Computed values

In the lab, Na5YW4O16 (I41/a) shows a volume of 14.26 Å³/atom (300 K, diffraction). Na5YW4O16 (space group I41/a) was studied in DFT-r2SCAN, where its atomic volume equals 14 A^3/atom.